Calculated properties

When the point defect V_F (q = 0) (2-fold site) in LiCaUF8 [I-4, tetragonal] (33-atom cell) is calculated with PBEsol, the calculated widest gap near the Fermi level is 3.436 eV and the calculated gap between filled and empty levels is 0.000 eV.
When ScRhCoSi2 [I-4m2] is calculated with r2SCAN, the density of states within about 0.4 eV of the Fermi level is 0.442 states/eV per atom.
We ran r2SCAN on the point defect In_Ga (q = 0) in In4Ga2P3As3 [P-4m2, tetragonal] (24-atom cell, from the pure elements) (remark: doubtful) and found that its formation energy is 0.13 eV.
When a (0001) film of MnIr2Al4 (about 13 Å thick (on the ordered crystal's own axes), with Sn for the outermost Al) is calculated with HSE06, the calculated band gap is 0.00 eV.
When ZrNb4Mn5 [P4/mmm, tetragonal] is calculated with HSE06, the calculated band gap is 0.00 eV.
We ran PBEsol on YMn2Ga2C [P4/mmm, tetragonal] and found that its density of states within about 0.4 eV of the Fermi level is 0.583 states/eV per atom, its spin polarisation near the Fermi level is -20.17 % and its largest spin moment on one atom is 0.878 μB.
When the (100) Y8Ti surface [I4/mmm, tetragonal] (10.4 Å film) is calculated with PBEsol, the surface energy is 1.17 J/m².
When the point defect V_Zn (q = 0) (site 2 of 4) in Hg2Zn4S5Se [P3m1, trigonal] (36-atom cell, from the pure elements) is calculated with PBEsol, the formation energy is 3.06 eV.
We ran PBEsol+SOC on NpPt3 [P63/mmc, hexagonal] and found that its density of states within about 0.4 eV of the Fermi level is 1.638 states/eV per atom, its largest spin moment on one atom is 2.753 μB and its largest orbital moment on one atom, in size is 3.525 μB.
When the (10-10) surface of ScZr8 [P6/mmm] (14.9 Å film) is calculated with r2SCAN, the density of states within about 0.2 eV of the Fermi level is 1.115 states/eV per atom.
We ran WC on the (001) surface of SrLaAu3 [Cmcm] (4.6 Å film) (remark: doubtful: it includes the strain energy of another functional's geometry) and found that its surface energy is 1.15 J/m².
We ran r²SCAN+rVV10 on the (11-20) AlB2-type CrB2 surface [P6/mmm, hexagonal] (7.4 Å film) and found that its density of states within about 0.2 eV of the Fermi level is 0.461 states/eV per atom, its spin polarisation near the Fermi level is 41.79 % and its largest spin moment on one atom is 1.671 μB.
When the point defect Co_Ta (site 1 of 2) in beta-BiTaO4 (1 in 4) is calculated with r²SCAN+rVV10 (remark: doubtful), the calculated widest gap near the Fermi level is 1.147 eV. Measurements on undoped BiTaO4 (P-1) find a band gap of 3.06 eV (powder, UV-vis diffuse reflectance).
We ran r2SCAN on the point defect Ga_Ni in L12 Ni3Fe (1 in 24) and found that its lattice constant a is 3.524 Å, its mean distance from the doped site to its 12 nearest neighbours is 2.522 Å and its change in volume per atom is 0.865 %.
We ran r2SCAN on the (100) La3NOS2 surface [C2/m, monoclinic] (7.8 Å film) and found that its electron affinity is 2.23 eV.
When the (100) Cd4ZnTe5 surface [I-4, tetragonal] (5.1 Å film) is calculated with N12-SX, the calculated smallest direct gap is 2.503 eV. In the lab, Cd0.8Zn0.2Te (alloy, F-43m) shows an optical gap of 1.57 eV (300 K, transmission cut-on energy, optical transmission).